Computed values

Crystal; Symmetry; System; Functional; Remark; Result; lab value
Al3In2N8Y3; Cm; -; SevenNet-0 (machine-learned potential); -; formation energy per atom -0.94 eV per atom; -
SOD-MgO; -; -; PET-OMAD-S (machine-learned potential); -; "Hill-averaged shear modulus G_H 31.19 GPa; Hill Young's modulus E_H 84.47 GPa; total energy with respect to the NaCl-type structure 200.2 meV per atom"; "MgO (periclase, Fm-3m): shear modulus 129.4 GPa (298 K, Voigt-Reuss-Hill average); MgO (rock-salt, Fm-3m): Young's modulus 300 GPa"
O5SiW; I4mm; at p = 3 GPa; PBE; -; calculated VBM–CBM gap 1.64 eV; -
NbO4Sb; Pna21; -1% (001) biaxial strain; HSE06@PBE; -; calculated VBM–CBM gap 3.99 eV; unstrained NbO4Sb (Pna21): band gap 3.12 eV (powder)
Ga2In3P5; I-4m2; -1.2% axial strain in the [100] direction; HSE03; -; calculated VBM–CBM gap 1.35 eV; -
Al2GaO6Y; R3; -; r²SCAN; -; formation energy per atom -3.12 eV per atom; -
α-cristobalite O2Si; P41212; -1% axial strain in the [001] direction; SevenNet-0 (machine-learned potential); without LO-TO splitting; highest Γ-point phonon frequency 1163 cm^-1; unstrained O2Si (P41212): highest zone-centre phonon 1196 cm⁻¹ (powder, infrared spectroscopy)
C14 Mn2Zr; -; -; MACE-MPA-0 (machine-learned potential); -; formation energy per atom -0.23 eV per atom; formation enthalpy -74.1 kJ/mol (powder, high-temperature direct synthesis calorimetry)